monoclinic LaYC$_{2}$I$_{2}$ (Cm), (001)-plane biaxial strain: +1.2% | PBE+D3(BJ) | volume per atom: 26.1 Å3/atom
hexagonal CaZrIr$_{6}$Si$_{4}$ (P6/mmm) | PET-OMat-S (machine-learned potential) | volume per atom: 16.2 Å3/atom
TlSe-type TlInTe$_{2}$ (I4/mcm), (110)-plane biaxial strain: +2% | LDA | volume per atom: 30.9 Å3/atom; vs measured: unstrained TlInTe2 (I4/mcm): volume = 32.38 Å³/atom (diffraction)
cubic perovskite LiBaH$_{3}$ | SevenNet-0+D3(BJ) (machine-learned potential) | volume per atom: 12.3 Å3/atom
α-cristobalite SiO$_{2}$ (P4$_{1}$2$_{1}$2), under 3 GPa pressure | GGA-PBEsol | volume per atom: 12.6 Å3/atom; vs measured: SiO2 (P41212) at ambient pressure: volume = 14.40 Å³/atom (338 K, diffraction)
TaNbMo2S8 (Imm2), +2% biaxial strain in the (010) plane | GFN1-xTB (tight binding) | volume per atom: 17.8 Å3/atom
tetragonal CaYGaO$_{4}$ (I4mm) | GGA-PBEsol | volume per atom: 11.8 Å3/atom
IrPt3Al6 (P3m1) | GGA-PBEsol | volume per atom: 15.8 Å3/atom
NaBiF4 (R-3m) | r2SCAN+D3(BJ) | volume per atom: 14.7 Å3/atom
trigonal ordered Si$_{0.5}$Ge$_{0.5}$ (P3m1) | GGA-PBE | volume per atom: 22.1 Å3/atom
B20 MnSi (P2$_{1}$3), (001)-plane biaxial strain: -0.5% | GGA-PBE | volume per atom: 11.5 Å3/atom; vs measured: unstrained MnSi (P213): volume = 11.82 Å³/atom (diffraction)
trigonal ordered InSe$_{0.75}$S$_{0.25}$ (P3m1) | PBE+D3(BJ) | volume per atom: 28.2 Å3/atom